crystal & space group & case & functional & remark & result & observed \\
\hline
rock-salt CaO & Fm-3m & - & DFT-PBE & - & volume 14.1 Å³ per atom & volume = 13.95 Å³/atom (298 K, diffraction) \\
titanium vanadium niobium silicide TiV$_{2}$NbSi$_{8}$ & Pmm2 & +1% (001) biaxial strain & DFT (r2SCAN) & - & volume 13.9 Å³ per atom & - \\
Fe$_{2}$PtPd intermetallic & Pmmm & - & DFT-PBEsol & - & net moment 1.63 μB per atom & - \\
Mn$_{2}$PI & P3m1 & - & DFT (LDA) & not the ground state; doubtful: it includes the strain energy of another functional's geometry & energy of formation 0.41 eV per atom & - \\